Simulation summary

MgScPt (Cmcm), -1.5% biaxial strain in the (001) plane by PBEsol -> volume 18.0 Å³ per atom
TiHf₂Se₃S₃ (P1), under 3 GPa by HSE06+D3(BJ) -> volume 20.2 Å³ per atom
SnZnAgNaS₄ (I-4) by MACE-MPA-0 (machine-learned potential) -> volume 24.6 Å³ per atom
Pd2Zn3 (P-3m1) by r2SCAN+D3(BJ) -> volume 15.5 Å³ per atom
1T-NbTe2 (P-3m1) by vdW-DF-C09 -> volume 26.3 Å³ per atom [observed: NbTe2 (C2/m): volume = 26.20 Å³/atom (diffraction)]
RbN₃ (R-3m) by SG4 -> volume 23.9 Å³ per atom
Ca₂SrO₃ (P-3m1) by r2SCAN -> volume 14.9 Å³ per atom
NiCaSiGe₂ (I4mm) by PET-OMat-S (machine-learned potential) -> volume 17.8 Å³ per atom
Rb₃P (P6₃/mmc) by SCAN -> volume 40.2 Å³ per atom
TaWSi₂ (P-6m2) by BEEF-vdW -> volume 15.6 Å³ per atom
InPS₃Se (P1), -3% uniaxial deformation along [001] by PBEsol -> volume 24.5 Å³ per atom
In₄CuNi (P4/mmm), under 3 GPa by r2SCAN -> volume 19.4 Å³ per atom
Zr2Sn (P63/mmc) by HSE06 -> volume 21.8 Å³ per atom
AuK₂I (Fm-3m) by rSCAN -> volume 35.2 Å³ per atom
MgGeAs2 (I-42d) by PBEsol -> volume 24.6 Å³ per atom
Bi₄PbSnZnBe (I-4) by r2SCAN -> volume 33.4 Å³ per atom
InNi₂Zn (P4/mmm) by HSE06 -> volume 13.6 Å³ per atom
WY₆O₁₂ (R-3), -2.4% uniaxial deformation along [0001] by r2SCAN -> volume 13.3 Å³ per atom [observed: unstrained WY6O12 (R-3): volume = 13.48 Å³/atom (diffraction)]
Ag₃Rb₂FrP₂ (R-3m) by r2SCAN -> volume 29.9 Å³ per atom
KCl3 (R-3m) by HSE06 -> volume 39.8 Å³ per atom
BeLi₂SiTe₄ (I-4), under 6 GPa by PBEsol -> volume 23.4 Å³ per atom
VNb₂Ta₂N₅ (P3m1) by PET-OMAD-S (machine-learned potential) -> volume 10.2 Å³ per atom
PtV (P4/mmm) by r2SCAN+SOC -> volume 14.0 Å³ per atom [observed: volume = 14.08 Å³/atom (diffraction)]
BTe (Fmm2) by r2SCAN+D3(BJ) -> volume 21.0 Å³ per atom
Cd₂Cs (Imma) by LDA -> volume 33.0 Å³ per atom
Ti₂HgZnO₆ (R3) by CAM-B3LYP -> volume 11.3 Å³ per atom
Ag2CdSe4 (I41/a) by rMS-RPBEl -> volume 23.6 Å³ per atom
Zn₂SnBe₂S₅ (Imm2) by optB88-vdW -> volume 19.3 Å³ per atom
Zn₄Cd₂S₅Se (R3m) by PBEsol -> volume 21.5 Å³ per atom
RhTe₅ (Cmmm), under 1.5 GPa by r2SCAN+rVV10 -> volume 27.6 Å³ per atom
Cs₂P₂SO₅ (Imm2) by r2SCAN -> volume 23.8 Å³ per atom
GaScAg₂SSe₃ (P1) by r2SCAN-L -> volume 25.5 Å³ per atom